Simulation summary

formula & space group & case & theory & remark & result & lab value \\
\hline
K$_3$CrS$_4$ & Fmm2, #42 & - & r2SCAN & - & atomic volume 28 Å3/atom & - \\
LaWN$_3$ & Pna2$_1$, #33 & gap: G0W0, wavelength: 589, thickness: 500 & r2SCAN with independent particles and G0W0's gap & - & polarization-dependent absorption edge shift 0.34 eV; optical absorption coefficient α at 589 nm 2.76 per μm; maximum theoretical power conversion efficiency (PCE) of a solar absorber layer 500 nm thick 24.2 %; high-frequency dielectric constant ε$_∞$ in the independent-particle approximation 10.98 & - \\
PrPt$_3$In$_5$ & Amm2, #38 & - & r2SCAN & - & calculated density 11.18 g cm⁻³; ΔE vs. competing phases 101 meV atom⁻¹; DOS at E$_F$ 0.53 per eV per atom & - \\
NdPt$_2$Pb & P6$_3$/mmc, #194 & - & r2SCAN & - & atomic volume 22 Å3/atom & - \\
NaSrHfNbO6 & F-43m & - & r2SCAN & - & calculated density 6.03 g cm⁻³; ΔE vs. competing phases 22 meV atom⁻¹; cohesive energy E$_c$ 6.45 eV atom⁻¹ & - \\
NaSrFe$_2$O$_6$ & Fm$\bar{3}$m, #225 & - & r2SCAN & - & atomic volume 11 Å3/atom & - \\
CuVCl$_3$ & R$\bar{3}$c, #167 & - & r2SCAN+U & - & heat of formation -1.1 eV atom⁻¹ & - \\
wurtzite InSb & P63mc & - & r2SCAN & - & calculated band gap E$_g$ 0.0 eV & InSb (sphalerite, F-43m): band gap = 0.18 eV (at Γ) \\
YLi$_2$RbF$_6$ & P2$_1$/m & - & r2SCAN & - & modulus of rigidity 26 GPa; Young's modulus E 67 GPa & - \\
EuW2Si2N & P4/mmm & - & r2SCAN & - & calculated density 10.36 g cm⁻³; ΔE vs. competing phases 150 meV atom⁻¹; cohesive energy E$_c$ 5.87 eV atom⁻¹; DOS at E$_F$ 0.59 per eV per atom & - \\
Ca$_2$AuO$_2$Br & R$\bar{3}$m, #166 & - & HSE06 & - & atomic volume 20 Å3/atom & - \\
SmNi2Ge2 & P4/nmm & - & PBE & 4f levels left out & calculated band gap E$_g$ 0.0 eV & - \\
Cs$_5$GdS$_4$ & P4$_2$mc, #105 & - & PBE & - & atomic volume 46 Å3/atom & - \\
La$_2$GeP$_2$O$_2$ & P$\bar{4}$m2, #115 & - & PBE & - & heat of formation -1.9 eV atom⁻¹ & - \\
L12 Pt$_3$In & Pm$\bar{3}$m, #221 & - & r2SCAN & - & heat of formation -0.4 eV atom⁻¹ & - \\
RbCaSb & P4/nmm, #129 & - & r2SCAN+rVV10 & - & heat of formation -1.0 eV atom⁻¹ & - \\
Zr$_2$NiAs$_2$ & P6$_3$/mmc, #194 & - & r2SCAN & - & atomic volume 18 Å3/atom & - \\
Cs$_2$SnI$_2$Cl$_2$ & Pbam, #55 & - & HSEsol & - & calculated band gap E$_g$ 3.1 eV & Cs2SnI2Cl2 (I4/mmm): optical gap = 2.62 eV \\
KTcF$_6$ & R$\bar{3}$, #148 & - & r2SCAN & - & maximum local magnetic moment 1.08 Bohr magnetons; μ_0M_s 0.20 T; energetic preference for ferromagnetism over the lowest-lying alternative ordering 0.0 meV per magnetic atom & - \\
Mg7Bi4Te & R-3m & - & HSE06 & - & calculated band gap E$_g$ 0.4 eV & - \\
double perovskite Sr$_2$FeWO$_6$ & - & - & PBE & - & atomic volume 13 Å3/atom & volume = 12.57 Å³/atom (diffraction) \\
KIn$_2$Br$_3$ & Cmcm, #63 & - & HSE06 & - & calculated band gap E$_g$ 2.0 eV & - \\
KScPtSn & F$\bar{4}$3m, #216 & - & r2SCAN & - & atomic volume 21 Å3/atom & - \\
Gd$_2$IrPt$_3$ & R$\bar{3}$m, #166 & - & r2SCAN & - & maximum local magnetic moment 7.12 Bohr magnetons; μ_0M_s 1.51 T; absolute value of the spin polarization at E$_F$ 10 %; energetic preference for ferromagnetism over the lowest-lying alternative ordering 6 meV per magnetic atom & - \\